Simulation summary

Calculations on Ti6BSnSi (#174) with revPBE yield a formation enthalpy of -0.51 eV atom⁻¹.
With DFT-PBEsol, we obtain for Cd3Mg4S4Se3 (R3m) (+1.2% biaxial strain in the (11-20) plane) a lattice parameter a of 4.161 Å, a c-axis lattice parameter of 71.62 Å, a D_calc of 3.753 g/cm³, a mean distance to the closest neighbouring atom of 2.506 Å, a d_min(Se–first shell) of 2.553 Å and a largest Se–ligand distance in the first coordination shell of 2.648 Å.
With DFT-PBEsol, we obtain for Al2AsSb (#115) (ε_[110] = +1%, uniaxial) a calculated lowest direct band-gap energy E_dir of 0.607 eV.
With DFT (LDA), we obtain for CoNiGe2 (#31) (biaxial ε∥ = -2%, (001) plane) a V/N of 12.3 A^3/atom.
Calculations on WTeMo2O12 (#75) (biaxial ε∥ = -0.75%, (100) plane) with DFT-r2SCAN yield a V/N of 13.0 A^3/atom.
With DFT-PBEsol, we obtain for Cr2VWMn4 (#166) a D_calc of 10.05 g/cm³, a mean distance to the closest neighbouring atom of 2.408 Å, a lattice parameter a of 4.023 Å, a c-axis lattice parameter of 19.75 Å and a mean bond length between the Cr site and its 14 nearest neighbours of 2.629 Å.
With HSE06@PBE, we obtain for Sr2HfSnO6 (#123) (P = 4.5 GPa) a calculated VBM–CBM gap of 4.38 eV.
Calculations on WMoSe4 (#187) (strained +3.6% in shear between [1-100] and [11-20]) with GW (G₀W₀@PBEsol) yield a calculated lowest direct band-gap energy E_dir of 1.762 eV. When unstrained WMoSe4 (alloy, P63/mmc) is measured, the smallest direct gap is 1.6 eV (80 K, reflectance).
With MACE-MPA-0 (machine-learned potential), we obtain for C2Si (P3m1) a V/N of 8.9 A^3/atom.
Calculations on SrLaFe3O7 (Cmm2) with PBE+U yield a highest spin moment of any atom of 4.170 Bohr magnetons.
With DFT-PBEsol, we obtain for TaNbC2 (#166) (ε_[11-20] = +3%, uniaxial) a V/N of 11.2 A^3/atom.
With r2SCAN+D3(BJ)-ATM, we obtain for pyrochlore lutetium titanate a V/N of 11.3 A^3/atom.
Calculations on HfSnO4 (#65) (ε_[001] = +2.4%, uniaxial) with HSE06@PBE yield a calculated VBM–CBM gap of 4.05 eV.
Calculations on CuSn2ZnO4 (#99) (P = 6 GPa) with DFT-r2SCAN yield a near-Fermi-level density of states (DOS, window half-width ≈ 0.2 eV) of 0.199 states/eV per atom.
Calculations on HfTaO4 (#115) with DFT-PBEsol yield a near-Fermi-level density of states (DOS, window half-width ≈ 0.2 eV) of 0.672 states/eV per atom.
Calculations on matlockite-type BaFCl (#129) with DFT-PBEsol yield a Voigt–Reuss–Hill shear modulus of 20.55 GPa, an isotropic Young's modulus in the Voigt–Reuss–Hill (VRH) scheme of 53.93 GPa, a second-order elastic constant C11 of 77.78 GPa, a second-order elastic constant C12 of 26.96 GPa and a second-order elastic constant C13 of 38.41 GPa. Measurements on BaFCl (P4/nmm) find a C11 of 71.9 GPa (sound velocities), a C12 of 28.2 GPa (sound velocities) and a C13 of 31.9 GPa (sound velocities).
Calculations on SiGe5N8 (#6) (ε_[001] = +1.5%, uniaxial) with PET-OMAD-S (machine-learned potential) yield a V/N of 12.1 A^3/atom.
With LAK, we obtain for a sheet of SnBiSbTe4 (uniaxial strain of +3% in the sheet plane, transverse to the shortest primitive vector, no Poisson relaxation) an effective mass of electrons of 0.17 m₀.
Calculations on Hf2PtGa (Pmmm) with DFT (LDA) yield a near-Fermi-level density of states (DOS, window half-width ≈ 0.4 eV) of 0.838 states/eV per atom.
Calculations on K2AgLuCl6 (Fm-3m) (at 2 GPa) with PBE+D3(BJ) yield a V/N of 26.8 A^3/atom.
Calculations on HfZrO4 (HZO) (#59) (biaxial ε∥ = +0.8%, (001) plane) with DFT-PBE yield an effective mass of electrons of 0.94 m₀.
Calculations on H2HfMoO6 (#148) with DFT-PBE yield a directionally averaged hole effective mass (harmonic mean) of 0.705 m₀.
With PBE+U, we obtain for CaMn3V4O12 (#8) a total magnetic moment per atom of 0.95 μ_B/atom.
With PBE+D3(BJ), we obtain for As4S3Se3 (#8) (biaxial ε∥ = -1.5%, (100) plane) a largest As–ligand distance in the first coordination shell of 2.786 Å and an εzz (z normal to the (100) plane) of 1.020 %.
Calculations on trigonal BaSi2 (P-3m1) (-4.5% biaxial strain in the (0001) plane) with PW91 (remark: without LO-TO splitting) yield a top zone-centre optical mode of 454 cm-1. Experimentally, BaSi2 (orthorhombic, Pnma) has a highest zone-centre phonon of 486 cm⁻¹ (film, Raman microscopy).
With DFT-PBEsol, we obtain for Cr2Te3 (chromium(III) telluride) (#148) a total magnetic moment per atom of 1.21 μ_B/atom. When Cr2Te3 (P-31c) is measured, the net moment is 0.8 μB/atom (from magnetisation measurements).
Calculations on LuPd2 (#139) with DFT-PBE (remark: without LO-TO splitting) yield a top zone-centre optical mode of 138 cm-1.
With DFT-PBEsol, we obtain for Ge9Si5 (#160) (biaxial ε∥ = +0.8%, (0001) plane) a V/N of 22.0 A^3/atom.
With PBE0, we obtain for hexagonal Ge2Sb2Te5 (P-3m1) a calculated VBM–CBM gap of 1.11 eV. In experiments on Ge2Sb2Te5 (P-3m1), the optical gap is 0.5 eV (hexagonal).
With DFT-PBE, we obtain for K2PtC2 (P-3m1) a formation enthalpy of -0.16 eV atom⁻¹.
Calculations on NiCo2CuAl2 (#115) with DFT-PBEsol yield a total magnetic moment per atom of 0.50 μ_B/atom.
With DFT-PBE, we obtain for Ge2CO6 (C222) (remark: doubtful) a directionally averaged hole effective mass (harmonic mean) of 3.404 m₀.